Al3InN2As2 [P3m1], at 20 GPa by vdW-DF3-opt1 -> DOS within ~0.2 eV of EF 0.095 states/eV per atom
GaInTi2 [P4/mmm] by optB86b-vdW -> lowest zone-centre optic mode frequency (negative when imaginary) 101.2 cm-1
RbYSnBr6 [P312] by r²SCAN -> CBM effective mass 1.65 m0
Sn2SrTe3 [P-3m1] by HSE06 (remark: without LO-TO splitting) -> highest-frequency Γ mode without LO–TO splitting 143 cm-1
AuSbO4 [I-4] by GGA-PBEsol -> single-crystal elastic constant C11 111.3 GPa, single-crystal elastic constant C12 -27.36 GPa, single-crystal elastic constant C13 33.04 GPa, single-crystal elastic constant C33 44.90 GPa, single-crystal elastic constant C44 15.82 GPa
alpha-quartz SiO2 [P3221] by PET-OMAD-S (machine-learned potential) (remark: without LO-TO splitting) -> highest-frequency Γ mode without LO–TO splitting 1124 cm-1 [observed: highest zone-centre phonon 1157 cm⁻¹ (1.5 K, infrared reflectivity fit)]
Cu2Mg2Ca3As4 [P-3m1] by PET-OMAD-S (machine-learned potential) -> incompressibility 59 GPa
Al5PAs3Sb [Imm2] by optB86b-vdW (remark: doubtful) -> CBM effective mass 0.36 m0
CdMg2CaO4 [Cmmm] by MACE-MPA-0 (machine-learned potential) -> highest Gamma-point phonon wavenumber of the calculated cell 555.4 cm-1, ΔE_mix vs. Cmmm Mg3CdO4 and Cmmm Ca3CdO4 105.8 meV/atom
InGaAl2O6 [R3m] by GGA-PBEsol -> arithmetic mean of the Voigt and Reuss shear moduli 81.96 GPa, Hill Young's modulus EH 216.7 GPa, single-crystal elastic constant C11 309.1 GPa, single-crystal elastic constant C12 197.5 GPa, single-crystal elastic constant C13 119.3 GPa
Cu3Ni2 [C2/m] by r2SCAN+rVV10 -> DOS within ~0.2 eV of EF 0.729 states/eV per atom
Sr2CuZn [R3m], on the lattice of Sr2PtZn by GGA-PBEsol -> DOS within ~0.2 eV of EF 0.679 states/eV per atom, avg. Fermi velocity vF 4.968 10⁵ m/s
SnIn2Hf [I-4m2] by HSE06 -> DOS within ~0.2 eV of EF 0.312 states/eV per atom, avg. Fermi velocity vF 6.078 10⁵ m/s, arithmetic mean of the Voigt and Reuss shear moduli 34.31 GPa, Hill Young's modulus EH 90.50 GPa, single-crystal elastic constant C11 120.6 GPa, single-crystal elastic constant C12 75.76 GPa
Al2PdV [P4/mmm] by r²SCAN -> intrinsic resistivity at 300 K 14.8 micro-ohm cm
3R-GaAgO2, -3% uniaxial strain along [0001] by HSE06 -> calculated band gap Eg 2.23 eV [observed: unstrained GaAgO2 (R-3m): optical gap 2.38 eV (optical onset)]
Nb2C [P-3m1] by LDA -> DOS within ~0.2 eV of EF 0.489 states/eV per atom, avg. Fermi velocity vF 2.894 10⁵ m/s
Al2NiCo [P4/mmm] by GGA-PBEsol -> E_f -0.63 eV atom⁻¹
KTlS5 [Cm] by r²SCAN -> CBM effective mass 0.81 m0
NbAg3S2TeSe [Cm], +2% biaxial strain in the (001) plane by GGA-PBEsol -> elastic strain energy 4.430 meV/atom, mean in-plane stress σ∥ (positive = tensile) 1.235 GPa
AlGa2InAs4 [P-42m] by GGA-PBEsol (remark: without LO-TO splitting) -> highest-frequency Γ mode without LO–TO splitting 348 cm-1
Ba2CaH6 [Fm-3m] by r²SCAN -> lowest zone-centre optic mode frequency (negative when imaginary) -312.4 cm-1, one-third of the trace of the high-frequency dielectric tensor 4.149, static refractive index n(0) averaged over directions 2.037, birefringence (ne − no) 0.000
Co2SbAsSe2 [P21], on the lattice of Co2SbAsS2 by SOGGA11-X -> calculated band gap Eg 3.13 eV
Cu2Rb2SeTe [P-6m2] by OFR2 -> E_f -0.64 eV atom⁻¹
Zn2PbSnSeTe3 [Pm] by GGA-PBEsol -> lowest zone-centre optic mode frequency (negative when imaginary) 30.93 cm-1